r²SCAN+rVV10 predicts that KOsI6 in R-3 has a maximum magnetic moment on an individual atom of 1.50 μ_B, a magnetisation μ0M of 0.00 T and an energy gain of the FM state over the most stable alternative spin configuration of -65 meV per magnetic atom. r2SCAN meta-GGA gives LaCo2Al3 in P6/mmm a maximum magnetic moment on an individual atom of 1.22 μ_B, a magnetisation μ0M of 0.00 T, an unsigned degree of spin polarisation at EF of 0.0 % and an energy gain of the FM state over the most stable alternative spin configuration of -3.2 meV per magnetic atom. r2SCAN meta-GGA predicts that Mn2FeBe3 in C2/m has a maximum magnetic moment on an individual atom of 2.75 μ_B, a magnetisation μ0M of 1.48 T, an unsigned degree of spin polarisation at EF of 50 % and an energy gain of the FM state over the most stable alternative spin configuration of 90 meV per magnetic atom. r²SCAN+rVV10 predicts that NiTeO3 in R-3 has a maximum magnetic moment on an individual atom of 1.62 μ_B, a magnetisation μ0M of 0.00 T and an energy gain of the FM state over the most stable alternative spin configuration of -17.9 meV per magnetic atom. Experiment gives NiTeO3 (Pnma) an ordered moment of 1.88 μB (for Ni, along b, 2.5 K, neutron powder diffraction). r²SCAN+rVV10 predicts that Ba3Fe2O5Br2 in I2_13 has a maximum magnetic moment on an individual atom of 3.53 μ_B, a magnetisation μ0M of 0.00 T and an energy gain of the FM state over the most stable alternative spin configuration of -232 meV per magnetic atom. r2SCAN meta-GGA predicts that La6CoSi3 in Immm has a maximum magnetic moment on an individual atom of 0.86 μ_B, a magnetisation μ0M of 0.00 T, an unsigned degree of spin polarisation at EF of 0.0 % and an energy gain of the FM state over the most stable alternative spin configuration of -10 meV per magnetic atom. r²SCAN+U gives NaMg3CrO5 in C2/m a maximum magnetic moment on an individual atom of 2.45 μ_B, a magnetisation μ0M of 0.00 T and an energy gain of the FM state over the most stable alternative spin configuration of -1 meV per magnetic atom. r²SCAN+U gives La2CrO2Cl4 in P-1 a maximum magnetic moment on an individual atom of 3.02 μ_B, a magnetisation μ0M of 0.00 T and an energy gain of the FM state over the most stable alternative spin configuration of -5 meV per magnetic atom. r2SCAN meta-GGA predicts that V2CO in R-3m has a maximum magnetic moment on an individual atom of 0.84 μ_B, a magnetisation μ0M of 0.00 T, an unsigned degree of spin polarisation at EF of 0.0 % and an energy gain of the FM state over the most stable alternative spin configuration of -28 meV per magnetic atom. r2SCAN meta-GGA gives NiCoO3 in R-3m a maximum magnetic moment on an individual atom of 1.57 μ_B, a magnetisation μ0M of 0.00 T and an energy gain of the FM state over the most stable alternative spin configuration of -5 meV per magnetic atom. r2SCAN meta-GGA gives MnFe2P in I-4 a maximum magnetic moment on an individual atom of 2.83 μ_B, a magnetisation μ0M of 1.93 T, an unsigned degree of spin polarisation at EF of 40 % and an energy gain of the FM state over the most stable alternative spin configuration of 37 meV per magnetic atom. DFT (PBE) gives CsFeSiO4 in F-43m a maximum magnetic moment on an individual atom of 3.59 μ_B, a magnetisation μ0M of 0.00 T and an energy gain of the FM state over the most stable alternative spin configuration of -43 meV per magnetic atom.